formula; symmetry; case; theory; remark; result; measured
anatase-type tin dioxide; -; oxygen-site fluorine (F_O), 1 out of 20; PBE+D3(BJ); -; "calculated max. energy gap near EF 1.317 eV; calculated energy separation between the highest filled and lowest empty states 0.000 eV"; undoped SnO2 (rutile, P42/mnm): band gap = 3.62 eV (298 K)
ordered InTe0.5Se0.5; R3m, rhombohedral; 2D slab, 3-layer-thick film; r²SCAN+D4; -; energy of cleavage 0.21 J/m2; -
cadmium oxide (CdO); F-43m, cubic; (110) face, d_slab = 5.4 Å; PBE+D3; doubtful: it includes the strain energy of another functional's geometry; surface energy σ 0.99 J/m2; CdO (Fm-3m): mean surface energy = 0.5 J/m² (rough surface enthalpy from heat of dissolution of powder, heat of solution calorimetry)
In6SSe4Te; Cm, monoclinic; -; HSE06@PBE; -; calculated band gap 1.19 eV; -
Ag2As2Ba; I4/mmm, tetragonal; -; DFT (PBEsol); -; "lattice parameter a 4.492 Å; lattice parameter c 11.24 Å; crystal density 7.360 g/cm³; ⟨dNN⟩ 2.823 Å; minimum nearest-neighbour distance 2.642 Å"; a = 4.603, c = 10.867 Å (295 K, diffraction)
(11-20)-oriented Au2BiInSb2 surface; R3m, rhombohedral; d_slab = 7.0 Å; DFT (PBE); -; surface energy σ 0.36 J/m2; -
ordered Sc0.5In0.5N; -; (11-20) slab, roughly 7 Å in thickness, outermost Sc sites occupied by Y; HSE06 hybrid DFT; -; ionization energy 4.79 eV; -
ordered In0.75Ga0.25Te0.5Se0.25S0.25; -; 2D slab; DFT (PBEsol); -; conduction band minimum below the vacuum level 4.48 eV; -
Ba2LaCu2TaO8; P4/mmm; neutral Ba vacancy, 28-atom cell, from the pure elements; r2SCAN meta-GGA; doubtful: it includes the strain energy of another functional's geometry; energy of formation 8.16 eV; -
ZrGe3Si2N8; R-3m; neutral N vacancy (next to 1 Si), 28-atom cell; DFT (PBEsol); doubtful; "net spin magnetic moment per cell 0.233 μB; maximum atom-resolved spin moment 0.032 μB"; -
In2SeS; P63mc; sheet, 1 layer; r²SCAN+D3(BJ); doubtful; ionization energy 6.57 eV; -
AlBN2; Cm, monoclinic; neutral boron-on-aluminum antisite defect (B_Al), 32-site supercell, all Δμ = 0 relative to the elemental phases; rev-vdW-DF2; -; energy of formation 1.19 eV; -
half-Heusler GePtTi; -; -; DFT (PBEsol); -; mean atomic volume 17.3 Å³/atom; -
(11-20)-oriented ordered Ga0.75Al0.25As0.5Sb0.5 surface; P3m1, trigonal; d_slab = 8.4 Å; SevenNet-0+D3(BJ) (machine-learned potential); -; surface energy σ 0.60 J/m2; -
LiGaS2; Pna21; (010) surface, 7.9 Å film; PBE0@PBE; -; calculated band gap 4.79 eV; bulk LiGaS2 (Pna21): band gap = 4.15 eV
(11-20)-oriented AlGaNP surface; P3m1, trigonal; d_slab = 5.3 Å; HSE06 hybrid DFT; -; calculated min. direct gap 2.164 eV; -
Ag2Na; Fd-3m, cubic; neutral silver vacancy (V_Ag), periodic cell with 24 atoms; DFT (PBE); -; electronic DOS in a window of about ±0.4 eV centered on the Fermi energy 0.285 states/eV per atom; -
(11-20)-oriented Hf2N3Zr2 surface; R3m, rhombohedral; d_slab = 4.8 Å; r²SCAN+rVV10; -; E_vac − EF 3.47 eV; -
ordered Mg0.625Hg0.375; P6_3/mcm, hexagonal; mercury-site aluminum (Al_Hg), 1 out of 12; DFT (PBE); -; "lattice parameter a 8.366 Å; lattice parameter c 5.817 Å; doped-site bond distance d_avg, averaged over the 11 nearest neighbours 3.046 Å; ΔV/V (per-atom volumes) -0.427 %"; -
ordered NaMgSb0.5P0.5; Cm, monoclinic; -; LAK; -; conduction-band effective mass 0.20 mₑ; -
zinc-blende beryllium sulfide; F-43m, cubic; -; HSE06@PBE; -; calculated band gap 4.06 eV; band gap = 5.5 eV
BaSnF4; P4/nmm; sheet, 2 layers; HSE06 hybrid DFT; doubtful: the step to a band edge, which was taken from another method's bands, may not hold here; ionization energy 6.26 eV; -
HfTiO4; Pc; (010) surface, 5.3 Å film; HSE06 hybrid DFT; -; ionization energy 9.10 eV; -
(11-20)-oriented ordered In0.25Ga0.75As0.5Sb0.5 surface; P3m1, trigonal; d_slab = 10.7 Å; DFT (PBEsol); doubtful: it includes the strain energy of another functional's geometry; surface energy σ 0.42 J/m2; -